Calculated properties

* PbAt2 (P63mc), +2.4% uniaxial strain along [11-20]: r2SCAN+rVV10 unit-cell parameter a 4.610 angstrom, lattice parameter c 14.43 angstrom, theoretical density 7.726 g/cm3, mean nearest-neighbor separation 3.311 angstrom, shortest Pb–neighbor distance in the first coordination shell 3.311 angstrom, largest Pb–ligand distance in the first coordination shell 3.322 angstrom
* AsH₄P₃Ra₄ (#160): r²SCAN unit-cell parameter a 10.23 angstrom, lattice parameter c 10.99 angstrom, theoretical density 5.385 g/cm3, mean nearest-neighbor separation 1.965 angstrom
* MgCd2As2 (P-3m1): r²SCAN unit-cell parameter a 4.300 angstrom, lattice parameter c 6.961 angstrom, theoretical density 5.943 g/cm3, mean nearest-neighbor separation 2.747 angstrom
* wurtzite BeTe: r²SCAN unit-cell parameter a 3.989 angstrom, lattice parameter c 6.590 angstrom, theoretical density 4.996 g/cm3, mean nearest-neighbor separation 2.449 angstrom, average distance from Te to its 4 nearest neighbors 2.452 angstrom; vs lab value: BeTe (F-43m): density 5.09 g/cm³
* SnGe2Sb2Te6 (R3m): r2SCAN+rVV10 unit-cell parameter a 4.252 angstrom, lattice parameter c 64.50 angstrom, theoretical density 6.282 g/cm3, mean nearest-neighbor separation 2.938 angstrom, shortest Ge–neighbor distance in the first coordination shell 2.814 angstrom, largest Ge–ligand distance in the first coordination shell 2.816 angstrom
* BaO₈PdV₂ (#147): r²SCAN unit-cell parameter a 5.148 angstrom, lattice parameter c 7.415 angstrom, theoretical density 4.622 g/cm3, mean nearest-neighbor separation 1.826 angstrom
* orthorhombic PdSi, -3.6% equibiaxial strain in (100): r²SCAN unit-cell parameter a 5.806 angstrom, cell length b 3.330 angstrom, lattice parameter c 5.918 angstrom, theoretical density 7.808 g/cm3, mean nearest-neighbor separation 2.422 angstrom, shortest Si–neighbor distance in the first coordination shell 2.422 angstrom; vs lab value: PdSi (Pnma): a = 5.617, b = 3.391, c = 6.153 Å (diffraction, on the paper's own axes); unstrained PdSi (MnP type, Pnma): density 7.76 g/cm³
* kullerudite (NiSe₂): r²SCAN unit-cell parameter a 4.891 angstrom, cell length b 6.002 angstrom, lattice parameter c 3.651 angstrom, theoretical density 6.712 g/cm3, mean nearest-neighbor separation 2.439 angstrom; vs lab value: a = 4.89, b = 5.96, c = 3.67 Å (X-ray powder diffraction, on the paper's own axes), density 6.73 g/cm³ (marcasite, from X-ray cell)
* PdNi2Cd3 (P4/mmm): r²SCAN unit-cell parameter a 2.975 angstrom, lattice parameter c 10.44 angstrom, theoretical density 10.08 g/cm3, mean nearest-neighbor separation 2.708 angstrom, average distance from Cd to its 13 nearest neighbors 2.853 angstrom
* ZrVSi (P4/nmm): r²SCAN unit-cell parameter a 3.679 angstrom, lattice parameter c 7.232 angstrom, theoretical density 5.777 g/cm3, mean nearest-neighbor separation 2.609 angstrom; vs lab value: a = 3.695, c = 7.212 Å (PbFCl type)
* Sr2TaNbF14 (Pm), +0.75% biaxial strain in the (001) plane: r²SCAN unit-cell parameter a 4.910 angstrom, cell length b 7.270 angstrom, lattice parameter c 6.678 angstrom, theoretical density 4.995 g/cm3, mean nearest-neighbor separation 2.014 angstrom, shortest Ta–neighbor distance in the first coordination shell 1.916 angstrom
* Mg₂NiSc₂ (#139), +2% equibiaxial strain in (001): r²SCAN unit-cell parameter a 3.270 angstrom, lattice parameter c 19.13 angstrom, theoretical density 3.202 g/cm3, mean nearest-neighbor separation 2.886 angstrom, shortest Ni–neighbor distance in the first coordination shell 2.746 angstrom, largest Ni–ligand distance in the first coordination shell 2.746 angstrom
* BIn₂P₃ (#119): r²SCAN unit-cell parameter a 3.769 angstrom, lattice parameter c 17.23 angstrom, theoretical density 4.524 g/cm3, mean nearest-neighbor separation 2.317 angstrom, shortest B–neighbor distance in the first coordination shell 2.151 angstrom, largest B–ligand distance in the first coordination shell 2.151 angstrom
* Ag₃SSe₃V (#160): HSE unit-cell parameter a 8.635 angstrom, lattice parameter c 11.04 angstrom, theoretical density 4.498 g/cm3, mean nearest-neighbor separation 2.372 angstrom
* Sr2Cr3As2O2 (I-4m2), at 8 GPa: r²SCAN unit-cell parameter a 3.989 angstrom, lattice parameter c 17.54 angstrom, theoretical density 6.105 g/cm3, mean nearest-neighbor separation 2.341 angstrom, shortest Cr–neighbor distance in the first coordination shell 1.994 angstrom, largest Cr–ligand distance in the first coordination shell 2.498 angstrom
* CoFeGe₂Sc (#119): r²SCAN unit-cell parameter a 3.886 angstrom, lattice parameter c 9.712 angstrom, theoretical density 6.907 g/cm3, mean nearest-neighbor separation 2.426 angstrom, shortest Co–neighbor distance in the first coordination shell 2.280 angstrom, largest Co–ligand distance in the first coordination shell 2.280 angstrom